Computed values

We ran BEEF-vdW on cubic In4Ni4Co4Zr3Hf in P-43m (remark: doubtful) and found that its formation energy is -0.31 eV per atom.
We ran PET-OMAD-S+D3(BJ) (machine-learned potential) on monoclinic Sb4S2SeTe3 in Cm and found that its formation energy is -0.20 eV per atom.
We ran rVV10 on a two-dimensional crystal of monoclinic Bi3SbGa2Te9 in Cm (1 layer) and found that its formation energy is -0.08 eV per atom.
We ran HSE06 on rhombohedral PtLa2Se in R-3m (remark: doubtful: it includes the strain energy of another functional's geometry) and found that its formation energy is -1.69 eV per atom.
When orthorhombic SnHfS4 in Imma is calculated with LAK, the formation energy is -1.13 eV per atom.
When tetragonal W2ZnCaO8 in I-4 is calculated with r²SCAN, the formation energy is -2.41 eV per atom.
We ran BEEF-vdW on IrRh2Co4Ni in I4/mmm (remark: doubtful: it includes the strain energy of another functional's geometry) and found that its formation energy is 0.05 eV per atom.
When tetragonal Al4La2SrBaO12 in I4/mmm is calculated with TM (remark: doubtful: it includes the strain energy of another functional's geometry), the formation energy is -3.12 eV per atom.
We ran r²SCAN on cubic Co23B6 in Fm-3m and found that its formation energy is -0.11 eV per atom.
We ran TM on monoclinic Al4PtNi7 in Pm (remark: doubtful: it includes the strain energy of another functional's geometry) and found that its formation energy is -0.54 eV per atom.
We ran PET-OMat-S (machine-learned potential) on Ti2Te in C2/m and found that its formation energy is -0.50 eV per atom.
When tetragonal hafnium titanate (HfTiO4) in I41md is calculated with RPA@r2SCAN, the formation energy is -3.44 eV per atom. Experiment gives HfTiO4 (orthorhombic alpha-PbO2 type, disordered, Pbcn) a formation enthalpy of -2034 kJ/mol (powder, 298 K, oxide-melt solution calorimetry with tabulated oxide enthalpies).